We ran HSE06 on AlPS₂Se₂ in No. 1 (remark: without LO-TO splitting) and found that its ω_max(Γ) is 538 cm⁻¹.

When C₄H₂₁NO₆ in No. 11 (under 2 GPa pressure) is calculated with r2SCAN+D3(BJ) (remark: without LO-TO splitting), the ω_max(Γ) is 3412 cm⁻¹.

We ran PBEsol on Cs₂Na₂ZrSe₄ (cesium sodium zirconium selenide) in No. 21 (remark: without LO-TO splitting) and found that its ω_max(Γ) is 288 cm⁻¹.

We ran r²SCAN on CsAuBr₂ (cesium gold bromide) in No. 129 (remark: without LO-TO splitting) and found that its ω_max(Γ) is 167 cm⁻¹.

When VW4Ge3 in I4/mcm is calculated with PET-OMAD-S (machine-learned potential) (remark: without LO-TO splitting), the ω_max(Γ) is 348 cm⁻¹.

When NaLaTi₂O₆ (sodium lanthanum titanium oxide) in No. 146 is calculated with SevenNet-0+D3(BJ) (machine-learned potential) (remark: without LO-TO splitting), the ω_max(Γ) is 799 cm⁻¹.

When NaMgSbI6 in P312 is calculated with r²SCAN (remark: without LO-TO splitting), the ω_max(Γ) is 207 cm⁻¹.

When C₁₆H₁₂N₂O₈PtS₄ in No. 2 (under 2 GPa pressure) is calculated with rVV10 (remark: without LO-TO splitting), the ω_max(Γ) is 3172 cm⁻¹.

When intermetallic LaZnGa₂Al₄ in No. 123 is calculated with MACE-MPA-0 (machine-learned potential) (remark: without LO-TO splitting), the ω_max(Γ) is 306 cm⁻¹.

We ran SevenNet-l3i5 (machine-learned potential) on RbLi2BrCl2 in Immm (remark: without LO-TO splitting) and found that its ω_max(Γ) is 321 cm⁻¹.

We ran PET-OMat-S (machine-learned potential) on intermetallic Mn₃Fe₂Co₂ in No. 8 (remark: without LO-TO splitting) and found that its ω_max(Γ) is 300 cm⁻¹.

When intermetallic MnCr₂Co₅ in No. 65 is calculated with SevenNet-0 (machine-learned potential) (remark: without LO-TO splitting), the ω_max(Γ) is 251 cm⁻¹.

When Na2CdSTe in P3m1 is calculated with PBEsol (remark: without LO-TO splitting), the ω_max(Γ) is 252 cm⁻¹.

We ran PET-OMat-S (machine-learned potential) on CrV3P4 in Pm (remark: without LO-TO splitting) and found that its ω_max(Γ) is 439 cm⁻¹.

We ran PET-OMAD-S (machine-learned potential) on Cd₇Se₅Te₂ in No. 160 (remark: without LO-TO splitting) and found that its ω_max(Γ) is 193 cm⁻¹.

When ordered ZrCuGe₀.₅Si₀.₅Sb in No. 115 is calculated with PBEsol (remark: without LO-TO splitting), the ω_max(Γ) is 295 cm⁻¹.

We ran rVV10 on C10F8 in P21/c (at 1.5 GPa) (remark: without LO-TO splitting) and found that its ω_max(Γ) is 1638 cm⁻¹.

When Pd₃Se₂ (palladium selenide) in No. 63 is calculated with PET-OMat-S (machine-learned potential) (remark: without LO-TO splitting), the ω_max(Γ) is 184 cm⁻¹.

We ran PET-MAD-S 1.6 (machine-learned potential) on Ca₄ZnS₅ (calcium zinc sulfide) in No. 166 (remark: without LO-TO splitting) and found that its ω_max(Γ) is 372 cm⁻¹.

We ran MACE-MPA-0 (machine-learned potential) on intermetallic V₇Ni in No. 139 (remark: without LO-TO splitting) and found that its ω_max(Γ) is 263 cm⁻¹.

We ran PET-OMat-S (machine-learned potential) on MnAu4CuGa2 in P4/mmm (remark: not the ground state; without LO-TO splitting) and found that its ω_max(Γ) is 178 cm⁻¹.

We ran rVV10 on TaTi₂S₂Se₄ in No. 8 (remark: without LO-TO splitting) and found that its ω_max(Γ) is 334 cm⁻¹.

When C₃H₆N₆O₅ in No. 14 (under 1.5 GPa pressure) is calculated with r2SCAN+D3(BJ) (remark: without LO-TO splitting), the ω_max(Γ) is 3612 cm⁻¹.

We ran PBEsol on PbGe3 in P-4m2 (remark: without LO-TO splitting) and found that its ω_max(Γ) is 241 cm⁻¹.

When YIr₂Ge₂ (yttrium iridium germanide) in No. 129 is calculated with PET-OMat-S (machine-learned potential) (remark: without LO-TO splitting), the ω_max(Γ) is 289 cm⁻¹.

We ran PBEsol on intermetallic KMgBi in No. 129 (remark: without LO-TO splitting) and found that its ω_max(Γ) is 249 cm⁻¹.

When Ag₃Sb₂ (silver antimonide) in No. 72 is calculated with MACE-MPA-0 (machine-learned potential) (remark: without LO-TO splitting), the ω_max(Γ) is 146 cm⁻¹.

When CS₂ in No. 136 (under 1.5 GPa pressure) is calculated with r2SCAN+D3(BJ) (remark: without LO-TO splitting), the ω_max(Γ) is 1542 cm⁻¹. In experiments on CS2 (Cmce) at ambient pressure, the highest zone-centre phonon is 1530 cm⁻¹ (ATR infrared).

We ran MACE-MPA-0 (machine-learned potential) on Cd₄PbS₃Te₂ in No. 8 (remark: without LO-TO splitting) and found that its ω_max(Γ) is 247 cm⁻¹.

We ran PET-OMat-S (machine-learned potential) on La2PO2 in I4/mmm (remark: without LO-TO splitting) and found that its ω_max(Γ) is 459 cm⁻¹.

We ran PET-OMAD-S (machine-learned potential) on Ga₆N₃PAs₂ in No. 156 (remark: without LO-TO splitting) and found that its ω_max(Γ) is 618 cm⁻¹.

When C₃H₁₂GaN in No. 160 (under 4 GPa pressure) is calculated with rVV10 (remark: without LO-TO splitting), the ω_max(Γ) is 3064 cm⁻¹.